Q: What does HSE06 give for La2Mn2O3Se2 in #139 (remark: not the ground state)?
A: The largest spin moment on one atom is 4.186 μB.
Experimentally, it has an ordered moment of 4.223 μB (for Mn, 12 K, time-of-flight neutron powder diffraction).

Q: What does HSE06 give for an ultrathin sheet of Ge2I6Sr in #12 (2 layers)?
A: The electron affinity is 3.5 eV.

Q: What does r2SCAN+SOC give for the (110) surface of InAu2Sb in P4/mmm (5.6 Å film) (remark: doubtful: it includes the strain energy of another functional's geometry)?
A: The surface energy is 0.5 J/m².

Task: estimate the r2SCAN result for a neutral Pt-on-Ir antisite in Zr2IrPt3Si4 in P-4m2 (40-atom cell, from the pure elements).
Answer: defect formation energy 0.5 eV

Task: estimate the PBEsol result for the neutral C(i) defect in Mo7Ta in #123 (32-atom cell, Ta-rich).
Answer: defect formation energy 1.2 eV

Q: What does PET-OMat-S (machine-learned potential) give for HfMoNiTi(110) surface in #99 (4.5 Å film)?
A: The surface energy is 1.9 J/m².

Q: What does HSE06 give for the (10-11) surface of CaPt6B2 in P6/mmm (14.4 Å film)?
A: The density of states within about 0.2 eV of the Fermi level is 0.295 states/eV per atom.

Task: estimate the vdW-DF-cx result for B2PSb(11-20) surface in #160 (10.4 Å film) (remark: doubtful: it includes the strain energy of another functional's geometry).
Answer: surface energy 1.4 J/m²

Task: estimate the PBEsol+DMFT result for TiSnSe2Te2 in P2/m.
Answer: largest lasting moment of a d shell in the paramagnet 0.087 μB, largest instantaneous moment of a d shell 1.475 μB and mass enhancement of the quasiparticles 1.047

Task: estimate the r2SCAN+rVV10 result for V substituting for W in W2C in Pbcn (1 in 16).
Answer: density of states within about 0.4 eV of the Fermi level 0.459 states/eV per atom

Q: What does HSE06 give for the Al(Ge) defect in Co5Fe2Ge in #55 (1 in 4) (remark: doubtful: the cell isn't fully relaxed)?
A: The density of states within about 0.4 eV of the Fermi level is 0.230 states/eV per atom, the spin polarisation near the Fermi level is 1.25 %, the net spin moment of the cell is 61.26 μB and the largest spin moment on one atom is 3.359 μB.

Task: estimate the r2SCAN+SOC result for AuBa2 in #227 (remark: doubtful: it includes the strain energy of another functional's geometry).
Answer: energy of formation -0.6 eV per atom

Q: What does r2SCAN give for the Ti(Zr) defect in ScZr4 in #12 (1 in 24)?
A: The substitution energy is 0.2 eV.

Task: estimate the r2SCAN+D3(BJ)-ATM result for a neutral Rh-on-Na antisite (site 2 of 2) in Na2LiRhCl6 in R3 (30-atom cell, from the pure elements) (remark: doubtful: it includes the strain energy of another functional's geometry).
Answer: defect formation energy 4.3 eV

Q: What does r2SCAN give for AlO3V(001) surface in #11 (14.0 Å film) (remark: not the ground state)?
A: The net moment is 0.4 μB per atom.

Q: What does r2SCAN give for the (100) surface of Ni3Cu2Ga in Cmmm (5.5 Å film)?
A: The mean distance to the nearest neighbour is 2.432 Å, the distance between the film's outermost nuclei is 3.805 Å and the shortest distance between two atoms is 2.385 Å.

Q: What does HSE06 give for Fe7Ni6Pt in #123 (remark: doubtful: it relaxed to a cell whose proportions differ from the given one's by over 8%)?
A: The elastic constant C13 is 132.0 GPa, the elastic constant C33 is 268.5 GPa, the elastic constant C44 is 70.62 GPa, the largest spin moment on one atom is 3.455 μB and the Poisson's ratio (Hill average) is 0.310.

Task: estimate the HSE06 result for GaNi8Pt2 in #12.
Answer: net moment 0.6 μB per atom

Q: What does r2SCAN give for Ge3Si4Sn5 in #156?
A: The calculated gap between filled and empty levels is 0.000 eV.

Q: What does r2SCAN+D4 give for the neutral V(As) defect (site 3 of 5) in As5BGa4 in #160 (70-atom cell) (remark: doubtful: the moment doesn't fit the electron count, so bands are partly filled on this k-mesh)?
A: The calculated widest gap near the Fermi level is 0.293 eV and the calculated gap between filled and empty levels is 0.000 eV.

Q: What does HSE06 give for the Fe(Cr) defect in CrN3NbW in #8 (1 in 4)?
A: The density of states within about 0.4 eV of the Fermi level is 0.041 states/eV per atom, the net spin moment of the cell is 0.041 μB and the largest spin moment on one atom is 3.332 μB.

Task: estimate the PET-MAD-S 1.6 (machine-learned potential) result for AlCa2Cu3 in #194.
Answer: energy of formation -0.2 eV per atom

Q: What does HSE06 give for AuC2SiV4 in #187?
A: The density of states within about 0.4 eV of the Fermi level is 0.476 states/eV per atom.

Q: What does r2SCAN give for Ba2LaO6Ru in #148 (remark: not the ground state)?
A: The lattice constant a is 6.085 Å and the lattice constant c is 14.68 Å.

Q: What does PET-OMAD-S (machine-learned potential) give for CScY2 in #15?
A: The shear modulus (Hill average) is 33.49 GPa, the Young's modulus (Hill average) is 84.09 GPa, the highest zone-centre vibration of the computed cell is 477.2 cm⁻¹, the energy of mixing from Y3C and Sc3C in the Immm structure is 29.63 meV/atom, the Poisson's ratio (Hill average) is 0.255 and the longitudinal speed of sound in a polycrystal is 4.857 km/s.

Q: What does LDA give for the C(N) defect in Ca8N4P in #216 (6.25% C) (remark: doubtful: the average over energy may be far from the value at the Fermi level itself, and can even change the other way)?
A: The density of states within about 0.4 eV of the Fermi level is 0.243 states/eV per atom.

Task: estimate the v2-sregTM result for the (001) surface of TaCo2B4 in Immm (18.5 Å film).
Answer: density of states within about 0.2 eV of the Fermi level 0.402 states/eV per atom

Task: estimate the PBEsol result for a neutral Sb-on-Al antisite (site 2 of 3) in GaAl5Sb6 in R3 (48-atom cell).
Answer: calculated widest gap near the Fermi level 0.299 eV and calculated gap between filled and empty levels 0.299 eV

Q: What does HSE06 give for the neutral V(Y) defect in ordered YIr2Ge1.5Si0.5 in #115 (40-atom cell)?
A: The density of states within about 0.4 eV of the Fermi level is 0.415 states/eV per atom.

Q: What does PBEsol+D3(BJ) give for the Tl(Al) defect in AlAu in #62 (25% Tl)?
A: The density of states within about 0.4 eV of the Fermi level is 0.266 states/eV per atom.

Task: estimate the HISS result for AlTe2Y6(10-10) surface in #189 (7.1 Å film).
Answer: calculated band gap 0.0 eV

Task: estimate the SevenNet-l3i5 (machine-learned potential) result for AuHfN in #166.
Answer: energy of formation -1.1 eV per atom